V2NbTe6 (C2/m) / r²SCAN / DOS near EF (about ±0.4 eV) 0.478 states/eV per atom
ReMoP2I2 (Pmc21) / optB86b-vdW / DOS near EF (about ±0.4 eV) 0.548 states/eV per atom
Fe3NiI4Br4, isolated sheet / MACE-MPA-0 (machine-learned potential) (remark: doubtful: the cell and its end members may not have kept one structure) / alloy formation energy referenced to the corresponding NiIBr and FeIBr sheets -0.506 meV per atom
Th2Cu, (101) film, about 9 Å thick, with Ag for the outermost Cu / GGA-PBEsol / DOS near EF (about ±0.2 eV) 1.344 states/eV per atom
FePdSi4 (R-3m), neutral missing Pd atom (V(Pd)), simulation box of 24 atoms / r²SCAN / average outward breathing displacement of the defect's nearest neighbours -0.040 Å / maximum atomic displacement in the host lattice 0.179 Å
ScInN2 (P-3m1), neutral missing N atom (V(N)) (next to 6 Sc), simulation box of 36 atoms / LDA / calculated maximum bandgap in the neighbourhood of the Fermi energy 0.435 eV / calculated gap between the highest occupied and lowest unoccupied levels 0.000 eV
MgSiO3 (magnesium metasilicate) (C2/m) / GGA-PBEsol / calculated energy band gap 4.61 eV; vs experiment: MgSiO3 (enstatite, Pbca): band gap 8.8 eV (300 K, normal-incidence specular reflectance)
Bi2O2Se (bismuth oxyselenide) (I4/mmm) / GGA-PBEsol / atomic volume 18.2 Å³ per atom; vs experiment: volume 18.49 Å³/atom (diffraction)
NbW2MoSe8 (P3m1), In-for-W substitution (In(W)) (site 2 of 2), 1 in every 8 substituted / GFN1-xTB (tight binding) (remark: doubtful: it relaxed to a cell whose proportions differ from the given one's by over 8%) / DOS near EF (about ±0.4 eV) 0.456 states/eV per atom
Sn3GeO8 (Immm), neutral missing O atom (V(O)) (site 1 of 3), 24-atom simulation cell, with respect to the elemental phases / SevenNet-l3i5 (machine-learned potential) / energy of formation 3.96 eV
Pd5AlI2 (I4/mmm) / vdW-DF-cx / DOS near EF (about ±0.2 eV) 0.407 states/eV per atom
orthorhombic platinum monogermanide / GGA-PBEsol / DOS near EF (about ±0.4 eV) 0.268 states/eV per atom
(111) L12 Fe3Pt surface (Pm-3m), slab thickness = 4.2 Å / GGA-PBEsol / average nearest-neighbor distance 2.572 Å / geometric slab thickness excluding atomic radii 2.134 Å / min. internuclear distance 2.560 Å
AuInSn2 (P-6m2) / LAK / DOS near EF (about ±0.4 eV) 0.420 states/eV per atom
Sn4S5Se3 (P3m1), neutral Sn-on-Se antisite (Sn(Se)) (site 3 of 3), 36-atom simulation cell, with respect to the elemental phases / PBE+D3(BJ) / energy of formation 0.90 eV
(11-20) MgZnO2 surface (P3m1), slab thickness = 4.9 Å / GGA-PBE / specific surface energy 1.14 J/m2